crystal  space group  case  theory  result  experiment
monoclinic KClO$_{3}$  -  -  HSE06+D3  formation energy -0.8 eV/atom  formation enthalpy = -391 kJ/mol (298 K)
NbCsB$_{2}$O$_{6}$  Pmn2$_{1}$, No. 31  on the r2SCAN structure  r2SCANh  computed smallest direct band-gap energy E$_{g}$,dir 4.86 eV  -
chalcopyrite CdGeP$_{2}$  I$\bar{4}$2d, No. 122  -  DFT (PBEsol)  lattice parameter a 5.713 Å; c-axis lattice parameter 10.839 Å  a = 5.742, c = 10.772 Å (chalcopyrite)
Na$_{3}$Li(SO$_{4}$)$_{2}$·6H$_{2}$O  R3c, No. 161  -  r2SCANh  c$_{33}$ 58.7 GPa; c$_{44}$ 14.7 GPa; c$_{66}$ 17.2 GPa  -
GdAgGe  P-62m  -  RPBE  longitudinal elastic wave velocity 3.91 km s⁻¹; shear wave velocity 2.28 km s⁻¹; Debye temp. 267 K  -
WB4  P63/mmc  -  r2SCAN meta-GGA  isotropic Young's modulus 551 GPa; c$_{11}$ 584 GPa; c$_{12}$ 115 GPa; c$_{13}$ 102 GPa; c$_{33}$ 1018 GPa; c$_{44}$ 173 GPa  -
α-alane (AlH$_{3}$)  -  -  vdW-DF2  computed smallest direct band-gap energy E$_{g}$,dir 2.06 eV  optical gap = 3.72 eV (powder, UV-vis diffuse reflectance absorption edge)
bixbyite Sc$_{2}$O$_{3}$  -  -  revPBE  V/N 12 Å³ per atom  volume = 11.89 Å³/atom (296 K, diffraction)